DFT results

When AlNa3F6 (P2_1/c) is calculated with r²SCAN, the electronic permittivity is 1.84. We ran BLYP on spinel Cr2ZnS4 (Fd-3m) and found that its highest phonon at Γ with LO-TO splitting is 353 cm⁻¹. We ran HSE06+D3 on Pb2RbBr5 (I4/mcm) and found that its volume is 30.9 Å³/atom. Experiment gives it a volume of 32.05 Å³/atom (diffraction). We ran BEEF-vdW on trirutile ZnSb2O6 and found that its formation energy is -1.36 eV/atom. When RbH2PO4 (I-42d) is calculated with HSEsol, the volume is 12.8 Å³/atom. Experimentally, RbH2PO4 (Fdd2) has a volume of 13.04 Å³/atom (diffraction). When ottemannite Sn2S3 is calculated with HSEsol, the computed least direct gap is 1.27 eV. We ran HSEsol on Cs5P5Se12 (P-4) and found that its volume is 33.2 Å³/atom. Experimentally, Cs5P5Se12 (P-4) has a volume of 33.46 Å³/atom (292 K, diffraction). When cubic Sb2O3 is calculated with PBE0, the volume is 18.9 Å³/atom. When Sb2O3 (Fd-3m) is measured, the volume is 17.10 Å³/atom (diffraction). We ran BEEF-vdW on scheelite GdLiF4 and found that its isotropic shear modulus is 31.9 GPa, its isotropic Young's modulus is 83.5 GPa, its isotropic Poisson's ratio is 0.308, its elastic constant C11 is 107 GPa, its elastic constant C12 is 47.8 GPa and its elastic constant C13 is 52.9 GPa. When TiAl3-type Pt3V is calculated with revPBE+D3, the spin moment of V is 0.75 μB and the spin moment of Pt is 0.04 μB. In the lab, Pt3V (phase not stated) shows an ordered moment of 1 μB (for V, 1.7 K, atomically ordered). We ran PBEsol on In3Pd2 (P-3m1) and found that its formation energy is -0.51 eV/atom. Experiment gives In3Pd2 (P-3m1) a formation enthalpy of -276.2 kJ/mol (powder, 320 K, liquid-tin solution calorimetry). We ran r²SCAN on C15 Fe2Y and found that its formation energy is 0.04 eV/atom.